Simulation summary

Pt2SbTe3 in C2/m; DFT (r2SCAN); calculated density: 9.79 g/cm3; energy above the convex hull of competing phases: 24 meV/atom; cohesive energy: 3.88 eV/atom; electronic DOS g(E_F): 0.28 per eV per atom
LuGaF6 (lutetium gallium fluoride) in R-3; DFT (r2SCAN); mean atomic volume: 14 Å^3/atom
triclinic copper metavanadate(01-1) slab; r²SCAN+U+rVV10; surface formation energy: 1.1 J m-2
Hf3Ge2N2 in P-3m1; DFT (r2SCAN); bulk modulus: 170 GPa
HfSb2O5(111) slab in Pbcn; DFT (r2SCAN); E_vac − E_VBM: 5.2 eV
La2Na2Cs4H3F9 in Pm-3m; an estimate of Ce³⁺'s light (r²SCAN+U ΔSCF and a learned potential's force constants, scaled to measurement); estimated E_em (Ce³⁺, 5d→4f): 1.96 eV
Sc-Co-Sn compound Sc2Co2Sn in P4/mbm; DFT (r2SCAN); mean atomic volume: 17 Å^3/atom
Fe4GaSb (iron gallium antimonide) in P-62m; DFT (r2SCAN); calculated density: 6.99 g/cm3; energy above the convex hull of competing phases: 162 meV/atom; cohesive energy: 3.93 eV/atom; electronic DOS g(E_F): 0.50 per eV per atom
InHf4S8 in P-3m1; DFT (r2SCAN); formation enthalpy: -1.6 eV/atom
beta-sulfur trioxide in P21/c; DFT (r2SCAN); formation enthalpy: -1.1 eV/atom [measured: formation enthalpy -454.51 kJ/mol (beta)]
Mg3RuW4O16 (magnesium ruthenium tungsten oxide) in P-1; r²SCAN+U; mean atomic volume: 11 Å^3/atom
MgRu2ZnSi2 in P-4m2, (001) surface; DFT (r2SCAN); surface formation energy: 1.1 J m-2